Calculated properties

Calculations on the (101) surface of Co2B (I4/mcm) (4.8 Å film) with PBE yield an electronic DOS in a window of about ±0.2 eV centered on the Fermi energy of 1.255 states/eV per atom, a spin polarization around the Fermi energy of -64.76 % and a max. atomic spin moment ms of 1.195 Bohr magnetons.
Calculations on the (11-20) face of InZnScO4 (R3m, rhombohedral) (6.8-Å-thick slab) with r2SCAN yield a VBM depth below vacuum of 5.67 eV.
Calculations on the (11-20) face of δ1-MoN (5.7-Å-thick slab) with PBE yield a surface energy per unit area of 1.82 J/m^2.
With HSE06@PBE, we obtain for the (010) surface of HfZrO4 (Pmmn) (7.2 Å film) a calculated direct band gap of 5.523 eV.
Calculations on BN (P-6m2, hexagonal) with LDA yield a volume of 8.7 Å3/atom. In experiments on BN (F-43m), the volume is 5.91 Å³/atom (diffraction).
Calculations on NiPtW (Imm2, orthorhombic) with LDA yield an electronic DOS in a window of about ±0.2 eV centered on the Fermi energy of 0.581 states/eV per atom and a mean Fermi velocity ⟨vF⟩ of 4.586 10⁵ m/s.
Calculations on the (11-20) face of ZnCoOS (P3m1, trigonal) (3.4-Å-thick slab) with PBEsol yield a surface energy per unit area of 0.28 J/m^2.
Calculations on the (010) surface of beta-TaNO (P21/c) (10.1 Å film) with PBEsol yield a VBM depth below vacuum of 3.19 eV.
With PBE, we obtain for the (010) face of CoFeB2 (P2_1/m, monoclinic) (6.0-Å-thick slab) an electronic DOS in a window of about ±0.2 eV centered on the Fermi energy of 0.677 states/eV per atom, a spin polarization around the Fermi energy of -59.64 % and a max. atomic spin moment ms of 1.863 Bohr magnetons.
Calculations on a film with its surfaces parallel to the (010) planes of NiFeB2 (approximately 9 Å thick, indexed in the unit cell of the ordered structure) with PBEsol yield a vacuum work function of 5.30 eV.
Calculations on a nanosheet of ordered Sn0.5Ge0.5SSe (Cm, monoclinic) (thickness 1 layer) with PBE+D3(BJ) yield an average nearest-neighbor distance ⟨dNN⟩ of 2.525 Å, an out-of-plane distance between the outermost atoms of 3.209 Å, an a-axis lattice constant of 3.640 Å and a b-axis length of 12.54 Å.
With PET-OMat-S (machine-learned potential), we obtain for ordered MoSi0.5Ge0.5 (P2_1, monoclinic) a ΔHf of -0.23 eV atom⁻¹.
With r2SCAN, we obtain for Zn6Te5Se (P31m, trigonal) an a-axis lattice constant of 7.374 Å and a lattice constant c of 7.013 Å.
Calculations on hexagonal GaTe (P63/mmc) with LDA yield a ΔHf of -0.30 eV atom⁻¹. When GaTe (C2/m) is measured, the formation enthalpy is -78.8 kJ/mol (298 K, calorimetry).
With PBE0@PBE, we obtain for HfSSe (P3m1, trigonal) a calculated largest gap near EF of 1.627 eV and a calculated HOMO-LUMO energy gap ΔEHL of 1.627 eV.
With PBEsol, we obtain for Al4NiCo2Ir (P4/mmm, tetragonal) an a-axis lattice constant of 2.903 Å and a lattice constant c of 11.36 Å.
With PBE, we obtain for Sb substituting for Sn (site 2 of 2) in NaBiSn2O6 (R3) (1 in 6) (remark: doubtful: it includes the strain energy of another functional's geometry) a substitution energy E_sub of 1.38 eV.
With PBEsol, we obtain for a neutral As-on-Ga antisite defect (site 3 of 3) in ordered Ga0.5Al0.5As (Cm, monoclinic) (36-atom simulation cell) a calculated HOMO-LUMO energy gap ΔEHL of 0.094 eV.
With PBEsol, we obtain for Sn2Ge5C (Pm, monoclinic) a volume of 22.7 Å3/atom.
With revPBE, we obtain for the (010) face of SnRh2 (Pnma, orthorhombic) (6.3-Å-thick slab) (remark: doubtful: it includes the strain energy of another functional's geometry) a surface energy per unit area of 1.33 J/m^2.
With PBEsol, we obtain for the (100) face of CuAgHf4 (C2/m, monoclinic) (5.7-Å-thick slab) a surface energy per unit area of 2.83 J/m^2.
Calculations on CoPtOSe (R3m, rhombohedral) with PBE (remark: doubtful: it includes the strain energy of another functional's geometry) yield a ΔHf of -0.18 eV atom⁻¹.
With r2SCAN+rVV10, we obtain for the (010) face of MnP-type PdGe (5.3-Å-thick slab) an electronic DOS in a window of about ±0.4 eV centered on the Fermi energy of 0.422 states/eV per atom.
Calculations on an O dopant on a N site (next to 3 In and 3 Sc) in InSc2N3 (P-3m1, trigonal) (1 out of 12) with PBE yield an a-axis lattice constant of 3.246 Å, a lattice constant c of 7.909 Å, an average of the 6 shortest interatomic distances from the doping site of 2.346 Å and a per-atom volume change ΔV/V0 of -0.024 %.
Calculations on Ca3MnO4 (C2/m) with PBE+U yield a magnetic moment per atom of 0.62 Bohr magnetons per atom.
Calculations on the (100) face of ordered Sn0.5Si0.5O2 (Pmn2_1, orthorhombic) (5.9-Å-thick slab) with MACE-MPA-0 (machine-learned potential) yield a surface energy per unit area of 0.58 J/m^2.
With WC, we obtain for A15 V3Si (Pm-3n) (remark: doubtful) an electronic DOS in a window of about ±0.4 eV centered on the Fermi energy of 1.150 states/eV per atom.
With PBEsol, we obtain for In3GaPAs2Sb (Pm) a B0 of 56 GPa.
With PBEsol, we obtain for the (010) face of Sr3As4 (Fdd2, orthorhombic) (8.9-Å-thick slab) an average nearest-neighbor distance ⟨dNN⟩ of 2.753 Å, a slab thickness d between the centres of the outermost atoms of 7.274 Å and a minimum interatomic distance of 2.470 Å.
Calculations on the (110) surface of CoPdGeSi (P4mm) (4.6 Å film) with PBE yield an average nearest-neighbor distance ⟨dNN⟩ of 2.343 Å, a slab thickness d between the centres of the outermost atoms of 2.532 Å and a minimum interatomic distance of 2.217 Å.
With PET-MAD-S 1.6+D3(BJ) (machine-learned potential), we obtain for ordered SiSe1.5S0.5 (P1, triclinic) a SiSe2–SiS2 mixing energy (C2/c endmembers as reference) of 4.686 meV atom⁻¹.
With LDA, we obtain for Co3NiSi8 (Pmmm) an electronic DOS in a window of about ±0.4 eV centered on the Fermi energy of 0.272 states/eV per atom.